| formula | space group | system | functional | remark | result | expt. |
|---|---|---|---|---|---|---|
| Pb₄ZnS₃Se₂ | I4mm | - | MACE-MPA-0 (machine-learned potential) | - | atomic volume 27 Å³/atom | - |
| ZnPd₃ | I4/mmm | - | PET-OMat-S (machine-learned potential) | - | lowest zone-center optical phonon frequency (negative if imaginary) 122.1 cm^-1 | - |
| SnGe₂Si₅ | P4̄2m | ε_[001] = +2%, uniaxial | SG4 | - | atomic volume 22 Å³/atom | - |
| NiCu2 | C2/m | - | EAM (force field) | - | atomic volume 12 Å³/atom | - |
| TiRhAl | P6₃/mmc | - | GGA-PBEsol | - | electronic DOS in a window of about ±0.2 eV centered on the Fermi energy 0.693 states/eV per atom; Voigt–Reuss–Hill shear modulus 54.38 GPa; Young's modulus (Voigt–Reuss–Hill average) 147.7 GPa; stiffness matrix element C11 297.4 GPa; stiffness matrix element C12 148.4 GPa; stiffness matrix element C13 95.86 GPa | - |
| MgZn2SeTe2 | Imm2 | - | HSE | - | calculated band-gap energy 2.2 eV | - |
| BeAg₂SiTe₄ | I4̄2m | - | r²SCAN | - | conduction-band effective mass 0.29 mₑ | - |
| Mo₂RhAl | P4/mmm | - | GGA-PBEsol | - | lowest zone-center optical phonon frequency (negative if imaginary) 112.1 cm^-1 | - |
| CuPSe | Pmn2₁ | - | vdW-DF2 | - | formation energy per atom 0.0 eV atom⁻¹ | - |
| KLa2NbO6 | C2/m | - | GGA-PBEsol | - | calculated band-gap energy 3.8 eV | - |
| PtZn₂Ga | P4/mmm | - | WC | - | formation energy per atom -0.3 eV atom⁻¹ | - |
| FeTaF₆ | Fm3̄m | ε_[001] = +1%, uniaxial | r²SCAN | doubtful: the run may have ended in a false, metastable or unconverged electronic or spin state | lowest zone-center optical phonon frequency (negative if imaginary) -533.2 cm^-1 | - |
| LuCuS₂ | P3m1 | - | DFT-LDA | - | atomic volume 18 Å³/atom | LuCuS2 (Pnma): volume = 20.06 Å³/atom (diffraction) |
| ReCrB₂ | Amm2 | - | PET-OMat-S (machine-learned potential) | - | B_0 311 GPa | - |
| GaBP₂ | P4̄m2 | - | PET-OMat-S (machine-learned potential) | - | lowest zone-center optical phonon frequency (negative if imaginary) 172.8 cm^-1; directionally averaged lattice thermal conductivity κ_L at 300 K 70.94 W/m-K; in-plane (⊥ c) lattice thermal conductivity at 300 K 78.39 W/m-K; κ_L,c(300 K) 56.03 W/m-K; average lattice thermal conductivity of the isotopically pure crystal at 300 K 77.31 W/m-K | - |
| Zr₂S₃Te | Pm | - | rVV10 | - | electronic DOS in a window of about ±0.2 eV centered on the Fermi energy 0.110 states/eV per atom; Voigt–Reuss–Hill shear modulus 19.06 GPa; Young's modulus (Voigt–Reuss–Hill average) 47.62 GPa; Poisson's ratio (Hill) 0.249 | - |